DFT results

Formula & Symmetry & Case & Theory & Remark & Result & measured \\
\hline
wurtzite InN(11$\bar{2}$0) surface & P6$_{3}$mc & 7.1 Å film & DFT (PBEsol) & - & average distance from each atom to its closest neighbor 2.096 Å; separation of the film's two opposite outermost atomic planes 5.396 Å; shortest interatomic contact 2.060 Å & - \\
orthorhombic MoTaC$_{2}$(100) surface & Imm2 & 7.4 Å film & PET-OMAD-S (machine-learned potential) & - & surface energy σ 3.19 J m⁻² & - \\
HfNbCN & P-6m2 & (11-20) surface, 5.6 Å film & DFT (PBEsol) & - & surface energy σ 1.83 J m⁻² & - \\
PtNiGe & Pmmn & (100) surface, 4.2 Å film & vdW-DF-C09 & doubtful: it includes the strain energy of another functional's geometry & surface energy σ 1.88 J m⁻² & - \\
cubic Cd$_{4}$Se$_{3}$S & P$\bar{4}$3m & - & DFT (PBE) & - & cell volume per atom 28.9 Å³/atom & - \\
monoclinic Cd$_{4}$ZnMgO$_{6}$ & Cm & - & LAK & - & average electron effective mass 0.18 m₀ & - \\
monoclinic Sr$_{3}$Si$_{2}$Sb$_{4}$ & C2/c & Se on the Sb site (SeSb) (next to 1 Si), 1 in 16 & DFT (r2SCAN) & - & ΔE$_{sub}$ -1.04 eV & - \\
hexagonal Nb$_{3}$Te$_{4}$(0001) surface & P6$_{3}$/m & 5.5 Å film & DFT (PBE) & - & surface energy σ 0.69 J m⁻² & - \\
trigonal Cs$_{3}$Sb$_{2}$Br$_{9}$ & P$\bar{3}$m1 & - & MACE-MPA-0 (machine-learned potential) & - & E$_{form}$ -1.37 eV per atom & - \\
monoclinic Ti$_{2}$HfN$_{3}$ & P2/m & - & DFT (PBE) & - & lattice parameter a 5.347 Å; cell parameter along the b axis 3.093 Å; cell parameter along the c axis 7.546 Å & - \\
monoclinic Sn$_{3}$Ge(001) surface & C2/c & 7.9 Å film & DFT (PBEsol) & - & work function φ 4.14 eV & - \\
orthorhombic PbSrSiGeO$_{6}$ & Pmmm & - & DFT (PBEsol) & - & ρ 7.688 g/cm3; average distance from each atom to its closest neighbor 2.005 Å; lattice parameter a 3.775 Å; cell parameter along the b axis 5.298 Å; cell parameter along the c axis 5.309 Å; mean bond length at the Ge site for 6-fold coordination 1.916 Å & - \\
hexagonal ScP(11$\bar{2}$0) surface & P6$_{3}$/mmc & 7.4 Å film & DFT (PBEsol) & - & work function φ 4.23 eV & - \\
4H-Ge & P63/mmc & - & DFT (PBEsol) & - & lattice parameter a 4.008 Å; cell parameter along the c axis 13.13 Å; ρ 5.284 g/cm3; average distance from each atom to its closest neighbor 2.452 Å; closest contact distance among atoms other than hydrogen 2.448 Å & a = 3.99, c = 13.107 Å (4-layer polytype, powder X-ray diffraction refinement); Ge (α, Fd-3m): density = 5.32 g/cm³ \\
orthorhombic Al$_{12}$NbTa$_{2}$Ti & Pmmm & - & DFT (PBE) & - & lattice parameter a 3.849 Å; cell parameter along the b axis 7.703 Å; cell parameter along the c axis 8.609 Å & - \\
monoclinic Ta$_{2}$Si$_{3}$C$_{5}$ & Cm & N on the C site (NC) (site 2 of 5), 1 in 15 & DFT (PBE) & - & N(E) within ~0.4 eV of E$_{F}$ 0.244 states/eV per atom & - \\
rhombohedral SnPbSeTe(11$\bar{2}$0) surface & R3m & 4.5 Å film & DFT (PBE) & - & surface energy σ 0.15 J m⁻² & - \\
trigonal Zr$_{2}$SeTe$_{3}$ & P3m1 & - & PBE+D3(BJ) & - & lattice parameter a 3.814 Å; cell parameter along the c axis 13.39 Å & - \\
hexagonal InS & P6$_{3}$/mmc & - & PBE+D3(BJ) & - & E$_{form}$ -0.59 eV per atom & InS (Pnnm): formation enthalpy = -138 kJ/mol, or -0.715 eV/atom \\
In4GaSb5 & Cm & Pb substituting for In (site 3 of 4), 1 in 12 & DFT (PBEsol) & doubtful & N(E) within ~0.4 eV of E$_{F}$ 0.123 states/eV per atom & - \\
Hf3ZrO8 & P-4m2 & Ta substituting for Hf (site 2 of 2), 1 in 12 & DFT (PBEsol) & - & total spin moment per cell 0.943 μ_B & - \\
B2 AlNi(110) surface & Pm$\bar{3}$m & 12.1 Å film & DFT (PBE) & - & N(E) within ~0.2 eV of E$_{F}$ 0.474 states/eV per atom & - \\
rhombohedral Ga$_{2}$In$_{3}$P$_{3}$As$_{2}$(11$\bar{2}$0) surface & R3m & 6.1 Å film & DFT (LDA) & doubtful: it includes the strain energy of another functional's geometry & surface energy σ 0.78 J m⁻² & - \\
RuSe2 & Pa-3 & (001) surface, 5.9 Å film & DFT (PBEsol) & - & average distance from each atom to its closest neighbor 2.387 Å; separation of the film's two opposite outermost atomic planes 4.335 Å; shortest interatomic contact 2.376 Å & - \\